Simulation summary

Within DFT (PBEsol), NaF [P63/mmc] is found to have a density of 2.318 g/cm3, a mean distance to the closest neighbouring atom of 2.247 Å, a cell parameter a of 3.893 Å, a lattice constant c of 4.585 Å and an average distance from the Na site to its 4 nearest neighbors of 2.259 Å. As measured, NaF (cubic, Fm-3m) has a density of 2.79 g/cm³ (single crystal, 298 K). SiGe [P3m1] was studied in PET-MAD-S 1.6 (machine-learned potential), where its E_form equals 0.01 eV atom⁻¹. willemite-II trisilicon tetranitride [I-43d] (+0.75% [111] uniaxial strain) was studied in GFN1-xTB (tight binding), where its strain energy equals 0.594 meV/atom and its σ (uniaxial, tension positive) equals 2.439 GPa. TaSiC2 [P3m1] (+1.5% biaxial strain in the (0001) plane) was studied in DFT (PBE) (remark: doubtful), where its electronic density of states near the Fermi level (within about 0.4 eV) equals 0.191 states/eV per atom. Within DFT (r2SCAN), WGeSi [Ibam] (+1.2% [010] uniaxial strain) is found to have a cell parameter a of 7.972 Å, a b-axis length of 9.379 Å, a lattice constant c of 4.613 Å, a density of 10.96 g/cm3, a mean distance to the closest neighbouring atom of 2.614 Å and a shortest Si–X distance (X in the first shell) of 2.613 Å. Within DFT (PBEsol), PdF2 [P42/mnm] (on the lattice of NiF2) is found to have a lowest zone-center optical phonon frequency (negative if imaginary) of -184.5 cm-1. Within DFT (PBE), indium gallium aluminum antimonide (In2GaAl3Sb6) [P3m1] is found to have a density of 4.779 g/cm3, a mean distance to the closest neighbouring atom of 2.726 Å, a cell parameter a of 4.482 Å, a lattice constant c of 22.19 Å and an average distance from the Sb site to its 4 nearest neighbors of 2.756 Å. Within rev-vdW-DF2, trigonal Se [P3221] (-0.75% uniaxial strain along [11-20]) (remark: doubtful: it relaxed to a cell whose proportions differ from the given one's by over 8%) is found to have a mean atomic volume of 25.1 Å³ per atom. When unstrained Se (P3221) is measured, the volume is 27.10 Å³/atom (diffraction). the W-Nb-Al compound WNbAl10 [P312] was studied in PET-OMat-S (machine-learned potential), where its mean atomic volume equals 15.8 Å³ per atom. Al2CTe [R3m] (shear strain of +4.5% between the [1-100] and [0001] directions) was studied in PET-OMat-S (machine-learned potential), where its lowest zone-center optical phonon frequency (negative if imaginary) equals 107.6 cm-1. Within CHGNet 0.3.0 (machine-learned potential), lithium niobium bismuth oxide (Li2NbBiO6) [R3] (+2% (0001) biaxial strain) is found to have a mean atomic volume of 13.4 Å³ per atom. BiSbSe3 [Cm] was studied in PBE+D3(BJ) (remark: doubtful: the gap is so narrow that the bands may be inverted), where its average electron effective mass equals 0.15 m0. Within HSE06@PBE, Ga2AlAs3 [P3m1] (+1.2% biaxial strain in the (0001) plane) is found to have a theoretical minimum vertical band gap of 1.247 eV. Within GFN1-xTB (tight binding), GeSi3 [P-6m2] (-0.75% (11-20) biaxial strain) is found to have a theoretical energy band gap of 0.16 eV. Within DFT (PBE), the Ca-Mn-Al compound Ca3Mn2Al7 [R-3m] is found to have a cell parameter a of 5.572 Å and a lattice constant c of 26.37 Å. Zn2AsI [P-6m2] (pressurized to 2 GPa) was studied in DFT (PBEsol), where its mean atomic volume equals 21.0 Å³ per atom. Within LAK, AuSbTeSe [R3m] is found to have an electronic density of states near the Fermi level (within about 0.2 eV) of 0.312 states/eV per atom. Within DFT (PBE), BST 50/50 (BaSrTi2O6) [P4/mmm] (pressurized to 3 GPa) is found to have a mean atomic volume of 12.5 Å³ per atom. gallium indium aluminum phosphide (Ga2InAlP4) [P3m1] (ordered P3m1 structure with 10% unlike-atom pairs) was studied in DFT (PBEsol), where its relative energy vs. the P3m1 ordering with 40% heteroatomic pairs equals -1.470 meV/atom. L12 GaFe3 [Pm-3m] (+1.5% (001) biaxial strain) was studied in DFT (PBEsol), where its density equals 8.286 g/cm3, its mean distance to the closest neighbouring atom equals 2.545 Å, its shortest Ga–X distance (X in the first shell) equals 2.545 Å, its maximum first-shell Ga–neighbour separation r_max equals 2.597 Å and its strain perpendicular to the (001) plane equals -2.551 %. Within DFT (PBEsol), the Ti-Au compound TiAu2 [I4/mmm] (+0.8% (001) biaxial strain) is found to have a strain perpendicular to the (001) plane of -0.630 %. Li8PbO6 [R-3] (+1.6% uniaxial strain along [0001]) was studied in DFT (PBEsol), where its cell parameter a equals 5.516 Å, its lattice constant c equals 15.89 Å, its density equals 4.267 g/cm3, its mean distance to the closest neighbouring atom equals 1.931 Å, its shortest O–X distance (X in the first shell) equals 1.877 Å and its maximum first-shell O–neighbour separation r_max equals 2.204 Å. As measured, unstrained Li8PbO6 (R-3) has a = 5.543, c = 15.63 Å (diffraction). magnesium hafnium titanium oxide (Mg2HfTiO6) [P4/mmm] was studied in DFT (PBEsol) (remark: doubtful), where its hole eff. mass (directional harmonic avg.) equals 1.611 m0. ilmenite (FeTiO3) was studied in DFT (r2SCAN), where its net magnetization equals 0.00 Bohr magnetons per atom. MoLaMgKO6 [F-43m] was studied in DFT (PBE), where its cell parameter a equals 7.946 Å, its density equals 5.220 g/cm3 and its mean distance to the closest neighbouring atom equals 2.112 Å. Within DFT (PBE), Ca3Pd6NiP4 [C2/m] is found to have an E_form of -0.79 eV atom⁻¹. scandium indium nitride (ScIn3N4) [Cm] (in the unit cell of In3GaN4) was studied in DFT (PBE), where its theoretical minimum vertical band gap equals 0.789 eV. Zn2Ga2InAlO8 [Pm] (-1% [100] uniaxial strain) was studied in PET-OMat-S (machine-learned potential), where its strain energy equals 0.602 meV/atom and its σ (uniaxial, tension positive) equals -1.696 GPa. Within optB88-vdW, Mo3CrN4 [P-6m2] (+1.6% biaxial strain in the (0001) plane) is found to have a theoretical energy band gap of 0.00 eV. Within PET-OMat-S (machine-learned potential), RuTiS4 [Cmmm] (at 7.5 GPa) is found to have a mean atomic volume of 17.5 Å³ per atom. Within revPBE, strontium barium rhodium oxide (SrBaRhO4) [I4mm] (remark: doubtful) is found to have a net magnetization of 0.10 Bohr magnetons per atom. Within DFT (PBEsol), strontium ruthenium tin oxide (Sr2RuSnO6) [P4/mmm] is found to have an electronic density of states near the Fermi level (within about 0.2 eV) of 0.413 states/eV per atom and a maximum site-projected spin moment of 0.001 μ_B.